compound & space group & case & method & remark & result & experiment \\
\hline
(100) theta-alumina surface & - & 17.4 Å slab & PBE & - & electron affinity 2.6 eV & Al2O3 (amorphous): electron affinity 3 eV \\
Sc3AlN4 & Pm-3m & - & PBEsol & - & volume 11 Å³ per atom & - \\
cassiterite (tin dioxide) & - & (100) facet, 7.2 Å slab & revPBE & - & ionization potential 7.7 eV & SnO2 (P42/mnm): ionisation energy 7.9 eV (valence band maximum relative to vacuum) \\
ScCu3In2O6 & C2/m & (010) surface, 9.8 Å film & PBEsol & - & surface energy 0.9 J/m² & - \\
CSi2 & No. 156 & neutral C-on-Si antisite (next to 4 C), Si-rich limit, 24-atom supercell & LDA & doubtful: it includes the strain energy of another functional's geometry & formation energy 4.3 eV & - \\
GaAs (gallium arsenide) & No. 119 & at a (001) biaxial strain of -3% & optB86b-vdW & - & computed widest gap near the Fermi level 0.412 eV; computed gap between filled and empty levels 0.412 eV & unstrained GaAs (phase not stated): band gap 1.4 eV (n+ layer, rounded value) \\
Au2O3 (gold(III) oxide) & No. 43 & - & MACE-MPA-0+D3(BJ) (machine-learned potential) & - & volume 14 Å³ per atom & volume 12.95 Å³/atom (diffraction) \\
C (carbon) & - & free-standing 2D crystal & PBEsol & - & lattice constant a 9.833 Å; height between the outermost atoms 0.000 Å & - \\